First-principles data

At the a search for surface states (r2SCAN) level, chalcopyrite zinc silicon diarsenide (remark: may differ on a face or cut of like energy) shows a calculated intrusion of empty surface bands into the bulk gap of 0.76 eV, a calculated extension of filled surface states into the gap from the valence band edge of 0.00 eV and a calculated combined extension of occupied and unoccupied surface states into the gap of 0.76 eV.

At the r2SCAN level, the Nᵢ defect in Gd₂W₄O₁₅ [P2₁/c, monoclinic] shows a Δμ_tot of the cell upon incorporation of a single N atom of 1 Bohr magnetons.

At the r2SCAN+U level, Sr₃Ga₂O₆ [R3̄m, rhombohedral] shows an E_form of -2.69 eV per atom.

According to r2SCAN+rVV10, ZnZrNb₂O₈ [P2, monoclinic] has a G-modulus of 54 GPa and a Young modulus of 146 GPa.

According to DD-RSH-CAM with spin-orbit coupling, half-Heusler ZrRhSb has a calculated bandgap of 1.34 eV.

At the r2SCAN level, Ti₄NbC₄ [C2/m, monoclinic] shows a mean surface energy of the equilibrium morphology of 2.055 J/m2, a dominant facet family's share of the equilibrium crystal shape (ECS) area of 65 %, a Wulff shape flatness of 1.05, an elongation of the Wulff shape of 1.04, a Wulff crystal sphericity of 0.83 and an E_form (5 nm NP) of -0.708 eV per atom.

According to r2SCAN, La₂MoN₃ [Immm, orthorhombic] has a cell volume per atom of 15.8 Å³/atom.

According to r2SCAN, a (100)-oriented surface of HfRh₃B [Pm3̄m, cubic] has a specific surface energy of 2.24 J/m2.

According to r2SCAN+U, InGa₇Ti₈F₄₈ [P1̄, triclinic] (remark: the magnetic order is undecided) has a magnetic moment per atom of 0.12 μB per atom.

According to B3LYP, Cu₇PdP₈N₁₆ [I4̄, tetragonal] has a largest atom-resolved magnetic moment of 0.64 Bohr magnetons, a saturation magnetization of 0.00 T and an energetic preference for ferromagnetism over the lowest-lying alternative ordering of -2 meV per magnetic atom.

At the r2SCAN level, CaCu₆Ga₆ [Immm, orthorhombic] shows a density ρ of 7.46 g/cm3, an energy above the lowest-energy combination of other phases of -4 meV per atom, a cohesive energy (E_coh) of 3.51 eV per atom and a DOS at EF of 0.29 per eV per atom.

At the G₀W₀@r2SCAN level, akermanite dicalcium magnesium disilicate shows a bandgap calculated with G0W0 of 7.75 eV. Experimentally, it has an optical gap of 7.0 eV (roughly, between 10 K and room temperature, from the excitation spectra of Eu²⁺).

According to a hydrogen-like model (on r2SCAN's band mass), the Agᵢ defect in chalcopyrite cadmium germanium diarsenide (remark: a hydrogen-like estimate) has a defect donor level below the conduction band edge of 0.00 eV and a deepest defect transition level, from the nearer of the VBM and CBM of 0.00 eV.

According to r2SCAN, a (013)-oriented surface of Tb₃Ir₃Ga₈ [Immm, orthorhombic] has a specific surface energy of 1.44 J/m2.

According to r2SCAN, Gd₃FeO₆ [Cmc2₁, orthorhombic] has a B0 of 143 GPa.

At the r2SCAN+U level, Sr16MnV7O32 [C2/m] shows a calculated bandgap of 0.63 eV.

At the HSE06 level, aluminium oxyfluoride [Pnma, orthorhombic] shows a magnetic moment per atom of 0.00 μB per atom.

According to HSE06, Hf₁₅WO₃₂ [Cm, monoclinic] has a calculated bandgap of 2.33 eV.

At the r2SCAN level, a (105)-oriented surface of ZnIn₂PbP₄ [I4̄2m, tetragonal] (remark: perhaps lowered by a distortion) shows a specific surface energy of 0.76 J/m2.

According to r2SCAN+rVV10, the (210) surface of TaNiSi [Pnma] (no spin) has a specific surface energy of 2.71 J/m2.

At the RPBE level, a (0001)-oriented surface of TmMn₆Ga₂Sn₄ [P6/mmm, hexagonal] shows an E_vac − EF of 4.41 eV.

According to r2SCAN, a (001)-oriented surface of Ag₂CdSiTeS₃ [Cm, monoclinic] (remark: may be polar) has a specific surface energy of 0.83 J/m2.

At the r2SCAN level, a (101̄)-oriented surface of Nb₂Te₂S [P2₁/m, monoclinic] shows a r2SCAN-calculated energy of nondissociative adsorption of H₂ of -0.13 eV.

At the r2SCAN+rVV10 level, SnNb2O6 [C2/c] shows a magnetic moment per atom of 0.00 μB per atom.